Calculated properties

* wakefieldite (cerium vanadate): B3LYP (remark: in its own antiferromagnetic order) magnetic moment per atom 0.00 μ_B/atom
* LiFePO4 [Pnma]: BLYP (remark: in its own antiferromagnetic order) magnetic moment per atom 0.00 μ_B/atom; vs lab value: saturation moment per atom 0.6286 μB (orthorhombic olivine, single crystal, in a saturating field, 5 K, pulsed-field magnetization)
* V6O13 [C2/m]: HSEsol magnetic moment per atom 0.21 μ_B/atom
* hexagonal Y-Sn compound Y5Sn3 [P6_3/mcm, no. 193]: vdW-DF2 magnetic moment per atom 0.00 μ_B/atom
* tetragonal Mn15Si26 (manganese silicide) [I-42d, no. 122]: PBE+D3 magnetic moment per atom 0.00 μ_B/atom
* tetragonal CuFeSe2 (copper iron selenide) [P-42m, no. 111]: PBE+U magnetic moment per atom 0.01 μ_B/atom
* perovskite rubidium manganese fluoride [Pm-3m, no. 221]: DFT (r2SCAN) (remark: in its own antiferromagnetic order) magnetic moment per atom 0.00 μ_B/atom
* B1 chromium nitride: revPBE (remark: in its own antiferromagnetic order) magnetic moment per atom 0.00 μ_B/atom
* Heusler Rh2MnSn [Fm-3m]: r2SCAN+rVV10 magnetic moment per atom 1.25 μ_B/atom; vs lab value: saturation moment per atom 0.775 μB (Heusler, 5 K)
* B2 TiCo: r2SCAN0 magnetic moment per atom 0.48 μ_B/atom
* orthoferrite YbFeO3 [Pnma]: hybrid DFT (HSE06) (remark: in its own antiferromagnetic order) magnetic moment per atom 0.00 μ_B/atom; vs lab value: saturation moment per atom 0.009 μB (orthoferrite, in a saturating field, weak ferromagnetic moment of canted antiferromagnet)
* Cu2MnAl Heusler alloy: RPBE magnetic moment per atom 0.90 μ_B/atom; vs lab value: saturation moment per atom 1.03 μB (L2_1)
* filled skutterudite CeRu4Sb12: HSEsol magnetic moment per atom 0.04 μ_B/atom
* Ni3S4 [Fd-3m]: vdW-DF-cx magnetic moment per atom 0.00 μ_B/atom
* Fe3Al2Si3O12 [Ia-3d]: revPBE+D3 (remark: D3 may have made this false) magnetic moment per atom 0.20 μ_B/atom
* B2 HfRu [Pm-3m]: vdW-DF2 magnetic moment per atom 0.00 μ_B/atom
* rhombohedral MnPSe3 (manganese phosphorus triselenide) [R-3, no. 148]: PBE+D3 (remark: D3 may have made this false; in its own antiferromagnetic order) magnetic moment per atom 0.00 μ_B/atom
* Pt [Fm-3m]: revPBE magnetic moment per atom 0.00 μ_B/atom
* spessartine (Mn3Al2Si3O12): LAK (remark: in its own antiferromagnetic order) magnetic moment per atom 0.00 μ_B/atom
* gaspéite (nickel carbonate): DFT (LDA) (remark: in its own antiferromagnetic order) magnetic moment per atom 0.00 μ_B/atom
* trigonal MnBr2 (manganese(II) bromide) [P-3m1, no. 164]: HSE06+D3 (remark: D3 may have made this false; in its own antiferromagnetic order) magnetic moment per atom 0.00 μ_B/atom
* B20 iron monosilicide: r2SCAN+rVV10 (remark: in its own antiferromagnetic order) magnetic moment per atom 0.00 μ_B/atom; vs lab value: FeSi (phase not stated): saturation moment per atom 0.1 μB (5 K, disordered alloy, per Fe atom, magnetisation measurements)
* orthorhombic Rh2Si (rhodium silicide) [Pnma, no. 62]: vdW-DF3-opt2 magnetic moment per atom 0.00 μ_B/atom
* C15 HfCo2: B3LYP (remark: in its own antiferromagnetic order) magnetic moment per atom 0.00 μ_B/atom